First-principles data

We ran PET-OMat-S (machine-learned potential) on trigonal TaZr2SiC4 (space group P3m1) (at 4.5 gigapascals) (remark: without LO-TO splitting) and found that its top optical phonon is 793 cm⁻¹.

When trigonal Ge5Si (space group P3m1) (uniaxial strain ∥ [0001]: +1.6%) is calculated with HSE, the theoretical band gap is 0.89 eV.

When hexagonal BaMgPH (space group P6_3mc) (ε_biax = -3% in the (0001) plane, all other strains zero) is calculated with r²SCAN, the energy relative to the unstrained cell is 16.69 meV/atom and the mean in-plane stress, positive in tension is -4.111 GPa.

When monoclinic CsKLi4LaAcAs4 (space group Cm) is calculated with GGA-PBEsol (remark: doubtful), the mean electron mass is 0.55 electron masses.

We ran SevenNet-0 (machine-learned potential) on Ca2H3Cl (space group P-3m1) and found that its volume is 14.2 Å³ per atom.

We ran DFT-LDA on tetragonal YScV2O8 (space group I-4m2) (remark: doubtful: it includes the strain energy of another functional's geometry) and found that its energy of mixing from YVO4 and ScVO4 in the I41/amd structure is 15.69 meV/atom.

When Ti4HfRu (space group P4/mmm) is calculated with r2SCAN+rVV10, the density of states within about 0.2 eV of the Fermi level is 1.107 states/eV per atom.

We ran optB88-vdW on cubic NbAgNi4 (space group F-43m) and found that its energy of formation is -0.16 eV per atom.

When orthorhombic Ca2Zn3 (space group Immm) is calculated with HSE, the theoretical band gap is 0.00 eV.

We ran r²SCAN on orthorhombic TiCuGaAl (space group Pmmm) (at the lattice parameters of HfCuGaAl) and found that its mean distance to the nearest neighbour is 2.780 Å and its mean distance from the Ti site to its 12 nearest neighbours is 2.809 Å.

When W2Pt (space group I4/mcm) is calculated with GGA-PBEsol, the lowest optical phonon at the zone centre (negative if imaginary) is 70.81 cm⁻¹.

When tetragonal Ga3P2As (space group P-4m2) is calculated with HSE, the theoretical smallest direct gap is 2.151 eV.

When Ta2CrIr (space group P4/mmm) is calculated with AM05, the theoretical band gap is 0.00 eV.

We ran HSE on monoclinic CaSiP2O8 (space group C2/m) and found that its mean distance from the Si site to its 6 nearest neighbours is 1.769 Å.

When tetragonal MgBeGe2As4 (space group I-4) is calculated with GGA-PBEsol, the elastic constant C13 is 49.04 GPa, the elastic constant C33 is 100.7 GPa, the elastic constant C44 is 44.78 GPa, the Poisson's ratio (Hill average) is 0.274, the longitudinal speed of sound in a polycrystal is 4.964 km/s and the transverse speed of sound in a polycrystal is 2.771 km/s.

We ran HSE on tetragonal Nb2Pt (space group I4/mcm) (ε_biax = +1.6% in the (001) plane, all other strains zero) and found that its theoretical band gap is 0.00 eV. In the lab, unstrained Nb2Pt (P42/mnm) shows a band gap of 0 eV (a metal, no gap).

When Sc4CS3 (space group I4/mmm) is calculated with optB86b-vdW, the energy of formation is -1.77 eV per atom.

We ran HSE on orthorhombic SnSi7 (space group Pmm2) and found that its theoretical band gap is 0.85 eV.

We ran GGA-PBEsol on hexagonal AgTlS (space group P-6m2) and found that its volume is 23.2 Å³ per atom.

When monoclinic SiC (space group C2/m) (uniaxial strain ∥ [100]: -1.2%) is calculated with r²SCAN (remark: without LO-TO splitting), the top optical phonon is 954 cm⁻¹. Experimentally, unstrained SiC (3C (zinc blende), F-43m) has a highest zone-centre phonon of 797.5 cm⁻¹ (292 K, FTIR reflectance).

We ran GGA-PBEsol on hexagonal ZrNbRuN3 (space group P6_322) and found that its volume is 10.7 Å³ per atom.

We ran DFT-LDA on Cd5Sn3Se8 (space group R-3m) and found that its density of states within about 0.4 eV of the Fermi level is 0.159 states/eV per atom.

We ran rev-vdW-DF2 on LaCo2Ge2 (space group I4/mmm) and found that its lowest optical phonon at the zone centre (negative if imaginary) is 130.9 cm⁻¹.

We ran HSE06+D3(BJ) on monoclinic La2In2Se5S (space group Cm) and found that its theoretical smallest direct gap is 1.163 eV and its hole mass (harmonic mean over directions) is 0.590 m_e.

When IrB (space group P63/mmc) is calculated with rev-vdW-DF2, the volume is 10.5 Å³ per atom.

We ran rVV10 on TaMoCSe2 (space group P3m1) and found that its density of states within about 0.2 eV of the Fermi level is 0.433 states/eV per atom, its shear modulus (Hill average) is 40.78 GPa, its Young's modulus (Hill average) is 102.4 GPa, its elastic constant C11 is 211.0 GPa, its elastic constant C12 is 60.56 GPa and its elastic constant C13 is 26.12 GPa.

We ran PBEsol+D3 on BBr3 (space group P63/m) and found that its volume is 28.1 Å³ per atom. Measurements on BBr3 (P63/m) find a volume of 30.65 Å³/atom (diffraction).

When tetragonal Cs2Na2Mg4As3P (space group I4mm) is calculated with GGA-PBEsol, the energy of formation is -0.62 eV per atom.

When trigonal MoSiGe (space group P3_212) is calculated with PET-OMat-S (machine-learned potential), the elastic constant C44 is 114.1 GPa, the Poisson's ratio (Hill average) is 0.240, the longitudinal speed of sound in a polycrystal is 6.539 km/s, the transverse speed of sound in a polycrystal is 3.826 km/s and the elastic Debye temperature is 518.4 K.

We ran SevenNet-0 (machine-learned potential) on ScSO (space group Cm) and found that its volume is 15.3 Å³ per atom.

When cubic MgAuCuGa (space group F-43m) is calculated with SG4, the density of states within about 0.2 eV of the Fermi level is 0.219 states/eV per atom, the mean Fermi velocity is 12.56 10⁵ m/s, the shear modulus (Hill average) is 19.28 GPa, the Young's modulus (Hill average) is 54.59 GPa, the elastic constant C11 is 111.0 GPa and the elastic constant C12 is 105.9 GPa.

When monoclinic HfZrSi4C6 (space group Cm) is calculated with r²SCAN (remark: without LO-TO splitting), the top optical phonon is 799 cm⁻¹.